With PBEsol, we obtain for ordered Mg0.5Cd0.5O (P-4m2) a volume of 13.9 Å³/atom.
Calculations on a (001)-oriented ε-iron monosilicide surface (P213) (11.1 Å thick film) with PBEsol (remark: doubtful) yield a surface energy of 2.75 J/m2.
With revPBE, we obtain for rammelsbergite (NiAs2) (Pnnm) a density of states within about 0.4 eV of the Fermi level of 0.381 states/eV per atom.
Calculations on a two-dimensional structure of ordered SnS1.5Se0.5 (Pm) (1-layer slab) with GLLB-SC yield a theoretical smallest direct gap of 2.082 eV.
With PBEsol, we obtain for a neutral aluminum-site vacancy (V(Al)) (next to 8 Al and 4 Cu) in CuAl4 (Immm) (simulation box of 35 atoms) a mean outward shift of the defect site's first shell of neighbours of -0.067 Å and a largest shift of a host atom of 0.615 Å.
Calculations on Fe2GaO4 (Fd-3m) with rSCAN (remark: doubtful: it includes the strain energy of another functional's geometry) yield a formation energy of -1.78 eV/atom.
Calculations on the (001) surface of Pt2Mo-type VNi2 (Immm) (3.8 Å film) with r2SCAN yield a work function of 4.99 eV.
With PBEsol, we obtain for a neutral Si vacancy (site 2 of 4) in ZrTiPd2Si4 (Pm) (32-atom cell) a density of states within about 0.4 eV of the Fermi level of 0.511 states/eV per atom.
With LDA, we obtain for InGa4P3As2 (Cm) a mean electron effective mass of 0.05 m_e.
With LDA, we obtain for a (001)-oriented rock-salt yttrium(III) nitride surface (Fm-3m) (12.1 Å thick film) an electron affinity of 3.43 eV.
Calculations on a two-dimensional structure of CdCl2-type cadmium dibromide (R-3m) (1-layer slab) with MS2 yield an ionization energy of 7.47 eV.
Calculations on a neutral tellurium-site vacancy (V(Te)) (site 2 of 3) in ordered MoSe0.5Te1.5 (P3m1) (simulation box of 24 atoms) with LDA yield a net spin moment of the cell of 0.094 μB and a largest spin moment on one atom of 0.028 μB.
Calculations on a (11-20)-oriented GaAlAsSb surface (P3m1) (6.3 Å thick film) with HSE06 yield a theoretical band gap of 1.10 eV.
Calculations on a neutral zinc-site vacancy (V(Zn)) (site 3 of 3) in MgHgZn3S5 (Cm) (simulation box of 30 atoms) with SCAN (remark: doubtful: the moment doesn't fit the electron count, so bands are partly filled on this k-mesh) yield a net spin moment of the cell of 1 μB and a largest spin moment on one atom of 0.183 μB.
With PET-OMAD-S (machine-learned potential), we obtain for a (11-20)-oriented NbGeCSi surface (P3m1) (5.5 Å thick film) a surface energy of 1.34 J/m2.
Calculations on CdZnAlGa3O8 (R3m) with PBEsol+U (remark: doubtful) yield a hole mass (harmonic mean over directions) of 1.053 m_e.
With r2SCAN, we obtain for nitrogen incorporated on the carbon sublattice (N(C)) (site 3 of 3) in Zr3Ta2C5 (R-3m) (N doping level: 5%) a lattice constant a of 3.247 Å, a lattice constant c of 39.90 Å, a mean distance from the doped site to its 6 nearest neighbours of 2.323 Å and a change in volume per atom of -0.390 %.
Calculations on tin incorporated on the antimony sublattice (Sn(Sb)) in pyrite-type gold diantimonide (Sn doping level: 6.25%) with PBE yield a density of states within about 0.4 eV of the Fermi level of 0.438 states/eV per atom.
Calculations on Ag substituting for Pt in orthorhombic PtSi (Pnma) (25% Ag) with PBEsol yield a density of states within about 0.4 eV of the Fermi level of 0.311 states/eV per atom.
With PBE, we obtain for Ag substituting for Cd (site 2 of 2) in CdHgZnS3 (P3m1) (16.7% Ag) (remark: doubtful) a net spin moment of the cell of 0.375 μB and a largest spin moment on one atom of 0.050 μB.
With HSE06@PBE, we obtain for a (10-11)-oriented Y2TeO6 surface (R-3) (4.9 Å thick film) a theoretical smallest direct gap of 4.841 eV.
With PET-OMat-S+D3(BJ) (machine-learned potential), we obtain for Ga2In2AsPSb2 (Pm) an energy of mixing from GaInAsSb and GaInPSb in the P3m1 structure of 0.190 meV/atom.
Calculations on Sn6SiGeO16 (Pmmm) with LDA yield a mean electron effective mass of 0.22 m_e.
As measured, SnO2 (P42/mnm) has a volume of 11.92 Å³/atom (diffraction). With PBE, we obtain for tin(IV) oxide (P3221) a volume of 18.3 Å³/atom.
With r2SCAN, we obtain for a (11-20)-oriented Cu4Al3 surface (R-3m) (5.4 Å thick film) (remark: doubtful: it includes the strain energy of another functional's geometry) a surface energy of 1.30 J/m2.
With HSE06, we obtain for a (100) slab of SnGeSiN4 (with a thickness of about 14 Å, orientation given in the ordered crystal's own axes) an electron affinity of 4.83 eV.
With rVV10, we obtain for iodine incorporated on the tellurium sublattice (I(Te)) (site 1 of 4) in hexagonal GST147 (sublattice concentration 1/28) a lattice constant a of 4.400 Å, a lattice constant c of 23.88 Å, a mean distance from the doped site to its 3 nearest neighbours of 3.247 Å and a change in volume per atom of 0.734 %.
Calculations on a neutral nitrogen-site vacancy (V(N)) (site 2 of 2) in Ti5C2N3 (C2/m) (simulation box of 30 atoms) with PBEsol yield a density of states within about 0.4 eV of the Fermi level of 0.317 states/eV per atom.
Calculations on CoNiSi (Pnma) with PBE (remark: doubtful) yield a density of states within about 0.4 eV of the Fermi level of 0.726 states/eV per atom.
With r2SCAN, we obtain for a (11-20)-oriented CrNbC2 surface (P-6m2) (4.4 Å thick film) (remark: doubtful: it includes the strain energy of another functional's geometry) a surface energy of 2.82 J/m2.
Calculations on a (100)-oriented ordered Hf0.5Ti0.5O2 surface (C2/m) (15.0 Å thick film) with PBEsol yield a surface energy of 1.27 J/m2.
Calculations on a (001) slab of hafnium(IV) carbide (thickness ≈ 12 Å, Nb substituted for the outermost Hf) with PBEsol yield a density of states within about 0.2 eV of the Fermi level of 0.168 states/eV per atom.